First-principles data

As measured, Ni3Se2 (R32) has a density of 7.287 g/cm³ (rhombohedral, X-ray density) and a = 6.028, c = 7.249 Å (single crystal, single-crystal X-ray diffraction). When rhombohedral Ni3Se2 is calculated with PBEsol, the density is 7.633 g/cm³, the mean distance to the nearest neighbour is 2.339 Å, the lattice constant a is 5.944 Å, the lattice constant c is 7.126 Å and the mean distance from the Se site to its 6 nearest neighbours is 2.353 Å.
Experimentally, Ti (P63/mmc) has a density of 4.5 g/cm³ (298 K). Experimentally, Ti (fcc, Fm-3m) has a = 4.02 Å (film, nanostructure, nanocrystalline, initial growth stage, ion-beam sputtered). When Ti in Fm-3m, no. 225 is calculated with PBEsol, the density is 4.771 g/cm³, the mean distance to the nearest neighbour is 2.867 Å, the lattice constant a is 4.054 Å and the shortest distance from Ti to another atom is 2.867 Å.
Experiment gives Pb2Ga2S5 (orthorhombic, Pbca) a density of 5.85 g/cm³ (calculated from lattice parameters, X-ray diffraction). When Pb2Ga2S5 in P-3m1, no. 164 is calculated with rev-vdW-DF2, the density is 6.029 g/cm³, the mean distance to the nearest neighbour is 2.648 Å, the lattice constant a is 3.768 Å, the lattice constant c is 15.99 Å and the mean distance from the Pb site to its 6 nearest neighbours is 2.908 Å.
Experiment gives Ag2Te (III, hessite, monoclinic, P21/c) a density of 8.405 g/cm³ (298 K, natural mineral). We ran r2SCAN on Ag2Te in I4/mmm, no. 139 and found that its density is 7.614 g/cm³, its mean distance to the nearest neighbour is 2.899 Å, its lattice constant a is 4.825 Å, its lattice constant c is 6.433 Å and its shortest distance from Ag to another atom is 2.899 Å.
When GaAlS3 in R-3 is calculated with PBE, the density is 3.534 g/cm³, the mean distance to the nearest neighbour is 2.396 Å, the lattice constant a is 6.141 Å, the lattice constant c is 16.65 Å and the mean distance from the S site to its 4 nearest neighbours is 2.464 Å.
As measured, V2O5 (orthorhombic, Pmmn) at ambient pressure has a density of 3.35 g/cm³. We ran PBE on V2O5 in P2/m, no. 10 (at 5 GPa) and found that its density is 3.409 g/cm³, its mean distance to the nearest neighbour is 1.699 Å and its shortest distance from V to another atom is 1.636 Å.
We ran PBEsol on Ba2TiSnO6 in Fm-3m, no. 225 (+2.4% biaxial strain in the (001) plane) and found that its density is 6.514 g/cm³, its mean distance to the nearest neighbour is 2.169 Å, its shortest distance from O to its first shell of neighbours is 1.938 Å, its longest distance from O to its first shell of neighbours is 2.124 Å and its strain normal to the (001) plane is -1.487 %.
We ran PBEsol on Ru2Mo in P-3m1, no. 164 and found that its density is 11.56 g/cm³, its mean distance to the nearest neighbour is 2.586 Å, its lattice constant a is 4.315 Å, its lattice constant c is 2.656 Å and its mean distance from the Ru site to its 8 nearest neighbours is 2.683 Å.
When Na5Cd2As3 in I4/mmm, no. 139 is calculated with r2SCAN, the density is 4.014 g/cm³, the mean distance to the nearest neighbour is 2.917 Å, the lattice constant a is 4.677 Å, the lattice constant c is 21.35 Å and the mean distance from the Na site to its first shell of neighbours is 3.157 Å.
Experiment gives CaHCl (P4/nmm) a density of 2.45 g/cm³ (PbClF type, 298 K) and a = 3.851, c = 6.861 Å (PbFCl type). When CaHCl in P4/nmm, no. 129 is calculated with PBE, the density is 2.338 g/cm³, the mean distance to the nearest neighbour is 2.495 Å, the lattice constant a is 3.739 Å and the mean distance from the Ca site to its 4 nearest neighbours is 2.297 Å.
When ordered MgS0.25Se0.25Te0.5 in Cm, no. 8 is calculated with PBEsol, the density is 3.370 g/cm³, the mean distance to the nearest neighbour is 2.567 Å, the lattice constant a is 14.39 Å, the lattice constant b is 4.313 Å, the lattice constant c is 7.472 Å and the β of the conventional cell is 100.0 °.
Experiment gives InSb (F-43m) a density of 5.775 g/cm³ (298 K). Experiment gives InSb (P63mc) a = 4.571, c = 7.522 Å (nanostructure, X-ray diffraction). We ran PBEsol on wurtzite InSb and found that its density is 5.674 g/cm³, its mean distance to the nearest neighbour is 2.820 Å, its lattice constant a is 4.597 Å, its lattice constant c is 7.565 Å and its shortest distance from In to another atom is 2.820 Å.
When HfNbO4 in Pmn2_1, no. 31 is calculated with PBEsol, the density is 4.685 g/cm³, the mean distance to the nearest neighbour is 1.948 Å, the lattice constant a is 3.970 Å, the lattice constant b is 6.323 Å, the lattice constant c is 9.472 Å and the mean distance from the Nb site to its 5 nearest neighbours is 1.981 Å.
When ScInGaN3 in C2/m, no. 12 is calculated with LDA, the density is 6.925 g/cm³, the mean distance to the nearest neighbour is 2.130 Å, the lattice constant a is 13.50 Å, the lattice constant b is 3.165 Å, the lattice constant c is 6.252 Å and the β of the conventional cell is 102.9 °.
As measured, ZrSi (phase not stated) has a density of 5.56 g/cm³ (X-ray). When ZrSi in Cmmm, no. 65 is calculated with r2SCAN, the density is 5.418 g/cm³, the mean distance to the nearest neighbour is 2.729 Å, the lattice constant a is 3.920 Å, the lattice constant b is 4.913 Å, the lattice constant c is 3.798 Å and the mean distance from the Zr site to its 12 nearest neighbours is 2.992 Å.
In experiments on unstrained PtBiTe (maslovite, Pa-3), the density is 11.81 g/cm³. When maslovite (PtBiTe) (+1% biaxial strain in the (001) plane) is calculated with PBE, the density is 11.26 g/cm³, the mean distance to the nearest neighbour is 2.786 Å, the shortest distance from Bi to its first shell of neighbours is 2.825 Å, the longest distance from Bi to its first shell of neighbours is 3.028 Å and the strain normal to the (001) plane is -0.846 %.
We ran r2SCAN on ordered ZnS0.6Se0.4 in I-4m2, no. 119 and found that its density is 4.646 g/cm³, its mean distance to the nearest neighbour is 2.372 Å, its lattice constant a is 3.889 Å, its lattice constant c is 27.46 Å and its mean distance from the Zn site to its 4 nearest neighbours is 2.381 Å.
We ran rev-vdW-DF2 on Ge2SSe in Amm2 and found that its density is 4.942 g/cm³, its mean distance to the nearest neighbour is 2.444 Å, its lattice constant a is 3.952 Å, its lattice constant b is 3.940 Å, its lattice constant c is 11.06 Å and its mean distance from the Ge site to its 5 nearest neighbours is 2.722 Å.
We ran PBE on HfSiC2 in P6_3mc, no. 186 and found that its density is 7.202 g/cm³, its mean distance to the nearest neighbour is 1.957 Å, its lattice constant a is 3.369 Å, its lattice constant c is 10.81 Å and its mean distance from the Hf site to its 4 nearest neighbours is 2.129 Å.
When Rb4ZrSe4 in P-43m, no. 215 (-2% biaxial strain in the (110) plane) is calculated with PBEsol, the density is 3.828 g/cm³, the mean distance to the nearest neighbour is 2.935 Å, the shortest distance from Zr to its first shell of neighbours is 2.523 Å, the longest distance from Zr to its first shell of neighbours is 2.524 Å and the strain normal to the (110) plane is 1.871 %.
When AgAl4 in I4/mmm, no. 139 is calculated with PBEsol, the density is 4.421 g/cm³, the mean distance to the nearest neighbour is 2.815 Å, the lattice constant a is 2.871 Å, the lattice constant c is 19.67 Å and the mean distance from the Ag site to its 12 nearest neighbours is 2.830 Å.
When Ru2PdPtSi2 in P-6m2, no. 187 is calculated with PBE, the density is 11.14 g/cm³, the mean distance to the nearest neighbour is 2.526 Å, the lattice constant a is 4.165 Å, the lattice constant c is 5.551 Å and the mean distance from the Pt site to its 3 nearest neighbours is 2.405 Å.
When SrPbBiTaO6 in Cm, no. 8 is calculated with PBEsol, the density is 7.838 g/cm³ and the mean distance to the nearest neighbour is 2.085 Å.
We ran PBE on RuNiBi2 in P-3m1 and found that its density is 11.64 g/cm³, its mean distance to the nearest neighbour is 2.753 Å, its lattice constant a is 4.160 Å, its lattice constant c is 5.500 Å and its mean distance from the Ru site to its 8 nearest neighbours is 2.771 Å.